Computed values

We ran HSE06 on ScBiRa₂O₆ [Fm-3m] and found that its calculated direct band gap is 3.15 eV. In the lab, CrTe (P63/mmc) shows a volume of 21.31 Å³/atom (diffraction). When NiAs-type CrTe is calculated with r²SCAN+rVV10, the atomic volume is 23.4 Å³/atom. When TiTl₂Cl₆ [Fm-3m] is calculated with r2SCAN, the net magnetic moment μ is 0.00 μB/atom. We ran G₀W₀@r²SCAN (with r²SCAN's spin-orbit coupling added) on LaSe₂ [P2₁/c] and found that its calculated direct QP gap (G₀W₀+SOC) is 1.46 eV and its calculated E_g,dir − E_g (G0W0+SOC) is 0.64 eV. When Th₃N₄ [R-3m] is calculated with r²SCAN+rVV10, the net magnetic moment μ is 0.00 μB/atom. We ran r2SCAN on GaMg₂LiS₄ [I-42m] and found that its net magnetic moment μ is 0.00 μB/atom. In the lab, LiMnO2 (orthorhombic, Pmmn) shows a density of 4.2 g/cm³. When LiMnO2 [Cm] is calculated with r²SCAN+U, the density is 3.89 g/cm3. We ran r2SCAN on MgB2O4 [P21/c] and found that its density is 2.81 g/cm3 and its cohesive energy is 6.35 eV/atom. When MgTeO₃·6H₂O [R3] is calculated with r²SCAN+D3, the net magnetic moment μ is 0.00 μB/atom. We ran G₀W₀@r²SCAN on Na3PSe2S2 [P21212] and found that its calculated E_g,dir − E_g (G0W0, no excitonic effects) is 0.00 eV. When SeO₂ [P1] is calculated with r²SCAN+rVV10, the net magnetic moment μ is 0.00 μB/atom. When Fe₄Ag₂Se₂S₅ [C2] (transition: Néel) is calculated with r²SCAN fit to orders, mean field, the MFA antiferromagnetic transition temperature T_N by energy-mapping analysis is 1726 K. When Ba3UO6 [R-3] is calculated with HSE06, the calculated band gap is 4.10 eV. When ZnTiB₂O₆ [R-3] (compare: mixture) is calculated with RPBE against the same mixture, the E_RPBE(compound) − E_RPBE(competing-phase mixture) is 59 meV atom⁻¹. We ran spin-polarised G₀W₀@r²SCAN (with PBE+U's spin-orbit coupling added) on N₂H₈NaCrF₆ [Fm-3m] (start: r²SCAN) and found that its spin–orbit-corrected G₀W₀(r²SCAN) bandgap is 6.93 eV, its conduction band edge spin splitting (r2SCAN+G0W0 with SOC) is 0.93 eV and its r2SCAN+G0W0+SOC separation between the conduction band edge and the lowest unoccupied d state is 0.00 eV. We ran r2SCAN on RaRhO3 [P63/mmc] and found that its density is 8.32 g/cm3, its cohesive energy is 4.90 eV/atom and its DOS at E_F is 0.44 per eV per atom. We ran r²SCAN+U on CrNa₂O₃ [Fddd] and found that its heat of formation is -1.99 eV/atom. We ran HSE06 on MgInAlTe4 [I-4] and found that its calculated direct band gap is 2.39 eV. When Hf3W2Os3 [P63/mcm] is calculated with PBE, the heat of formation is -0.26 eV/atom. When OsRuBi₂O₈ [P-1] is calculated with r2SCAN, the net magnetic moment μ is 0.00 μB/atom. When RhGe [P63/mmc] is calculated with r2SCAN, the net magnetic moment μ is 0.00 μB/atom. We ran r2SCAN on ZrFe₂F₁₀ [P-6m2] and found that its calculated band gap is 2.27 eV. We ran r²SCAN+rVV10 on ScAgSe₂ [C2] and found that its calculated band gap is 1.03 eV. When BiSmTe [P4/nmm] is calculated with PBEsol, the f-electron excitation energy to the unoccupied bands in the Hubbard-I approximation is 6.5 eV.